| Compound | Symmetry | Case | Method | Calculated band gap [eV] | experimental value |
|---|---|---|---|---|---|
| monoclinic strontium yttrium oxide (Sr2Y2O5) | C2/m | on the lattice of Sr2Sc2O5 | hybrid DFT (HSE06) | 4.5 | - |
| Hf4WCr | P4/mmm | - | hybrid DFT (HSE06) | 0.0 | - |
| monoclinic Nb4Pt intermetallic | C2/m | - | hybrid DFT (HSE06) | 0.0 | - |
| tetragonal ordered Mg0.5Cd0.5Te | P-4m2 | +1.2% biaxial strain in the (001) plane | AM05 | 1.4 | - |
| trigonal V5Mo intermetallic | P-3m1 | +1.2% biaxial strain in the (0001) plane | WC | 0.0 | - |
| orthorhombic magnesium vanadium oxide (Mg3V2O8) | Cmce | +1.5% biaxial strain in the (100) plane, other dimensions held | DFT (r2SCAN) | 3.7 | unstrained Mg3V2O8 (Cmce): optical gap 3.85 eV (fundamental absorption boundary, optical absorption) |
| Ca2CoPtN | P4/mmm | - | hybrid DFT (HSE06) | 0.0 | - |
| Sb4Se3 | R-3m | - | HSE06+D3(BJ) | 0.0 | - |
| tetragonal magnesium platinum silicide (MgPt6Si) | P4/mmm | - | hybrid DFT (HSE06) | 0.0 | - |
| CdP2 | Pna21 | +1.2% biaxial strain in the (001) plane | TASK | 2.2 | unstrained CdP2 (phase not stated): band gap 2.02 eV |
| hexagonal LaRh2Zn3 intermetallic | P6/mmm | +2% uniaxial strain along [1-100] | DFT (r2SCAN) | 0.0 | - |
| Ba2As2O7 | Imma | - | DD-RSH-CAM | 3.2 | - |
| LiGaSe2 | I-42d | - | hybrid DFT (HSE06) | 3.2 | band gap 3.4 eV (powder, optical band gap) |
| monoclinic ordered HfS1.25Te0.75 | Pm | -0.8% uniaxial strain along [100] | r2SCAN+D3(BJ) | 0.0 | - |
| K2Na2OSe | P4mm | +0.8% biaxial strain in the (100) plane | mBEEF | 2.5 | - |
| Sc3AlN4 | Cmmm | - | HSE12s | 1.5 | - |
| tetragonal BaPtZnGa2 intermetallic | I-4m2 | - | DFT (LDA) | 0.0 | - |
| Ti2VSi3 | Amm2 | - | TPSS | 0.0 | - |
| cubic silver arsenide (Ag3As) | Pm-3m | - | hybrid DFT (HSE06) | 2.0 | - |
| MnNi5 | Cmmm | +3.38% shear strain between [100] and [010] | HISS | 0.0 | - |
| monoclinic lanthanum yttrium oxide (LaYO4) | Cm | - | DFT (r2SCAN) | 4.1 | - |
| triclinic BaK2HfSe3S | P1 | - | hybrid DFT (HSE06) | 3.8 | - |
| InGeSb2 | R-3m | on the lattice of InSnSb2 | hybrid DFT (HSE06) | 0.0 | - |
| tetragonal ordered HgSn0.5Si0.5As2 | I-4 | - | hybrid DFT (HSE06) | 0.0 | - |
| orthorhombic Al2B4N3P3 | C222 | -1.5% uniaxial strain along [100] | vdW-DF2 | 0.8 | - |
| monoclinic SrGeNb2O8 | C2/m | -1% biaxial strain in the (001) plane | hybrid DFT (HSE06) | 5.6 | - |
| rhombohedral ordered Ga2Si0.5Ge1.5O7 | R-3m | on the lattice of In4SiGe3O14 | DFT (PBEsol) | 0.2 | - |
| Na2TaBiO6 | R3 | -1.6% biaxial strain in the (0001) plane | hybrid DFT (HSE06) | 2.9 | - |
| trigonal Nb2W3Ta4 intermetallic | P-3m1 | - | DFT (LDA) | 0.0 | - |
| GaIn6Sb2As5 | R3m | - | hybrid DFT (HSE06) | 0.0 | - |
| rhombohedral InB3Sb2As2 | R3m | - | WC | 0.0 | - |
| cubic sodium calcium iridium hydride (NaCaIrH6) | F-43m | - | DFT (LDA) | 3.3 | - |